With PET-MAD-S 1.6 (machine-learned potential), we obtain for MgAu2ZnSn intermetallic (No. 156) (with the lattice vectors of MgAu2ZnAl) (remark: without LO-TO splitting) a highest-frequency Γ mode without LO–TO splitting of 310 1/cm.

With HSE, we obtain for NiAuPb2 intermetallic (No. 164) ((10-10) in-plane biaxial strain of -3.6%, no out-of-plane cell relaxation) a lowest ω_opt(Γ) (< 0 if imaginary) of 89.05 1/cm.

With GGA-PBEsol, we obtain for AlGa2PSb2 (No. 44) (with the lattice vectors of Ga2AlPAs2) a computed smallest direct gap of 0.243 eV.

With GGA-PBEsol, we obtain for As3Sc4Se (No. 65) a bulk modulus of 93 GPa.

With LDA, we obtain for zirconium diselenide (No. 160) (with the lattice vectors of MoSe2) a density of electronic states g(E) within roughly 0.2 eV on either side of the Fermi level of 0.665 states/eV per atom and a mean Fermi velocity ⟨vF⟩ of 2.907 10⁵ m/s.

Calculations on Be4CN8Si3 (No. 5) with mBJ yield a reciprocal of the direction-averaged inverse hole effective mass of 1.264 mₑ.

With r²SCAN, we obtain for LaYAgZn (F-43m) a lattice parameter a of 7.408 Å, a density of 6.553 g/cm³ and a mean NN distance of 3.208 Å.

Experiment gives unstrained ZnSe (F-43m) a volume of 22.55 Å³/atom (diffraction). With Stillinger-Weber (force field), we obtain for zinc selenide (+1% (110) biaxial strain) a volume of 23.0 Å^3/atom.

Calculations on Ca3SeSi3 (No. 65) with TM yield a volume of 30.7 Å^3/atom.

With PET-MAD-S 1.6 (machine-learned potential), we obtain for CSScY (No. 186) a Voigt–Reuss–Hill shear modulus of 80.91 GPa, a modulus of elasticity (Hill average) of 193.4 GPa, an elastic tensor component C11 of 209.3 GPa, an elastic tensor component C12 of 54.06 GPa, an elastic tensor component C13 of 46.15 GPa and an elastic tensor component C33 of 243.0 GPa.

Calculations on the magnesium zinc oxide Mg3Zn2O5 (No. 139) with r²SCAN yield a computed energy gap of 2.86 eV.

With TPSSh, we obtain for Sn3Pb3S2Se4 (C2) (-1% biaxial strain in the (010) plane) (remark: doubtful: the run may have ended in a false, metastable or unconverged electronic or spin state) a computed energy gap of 0.23 eV.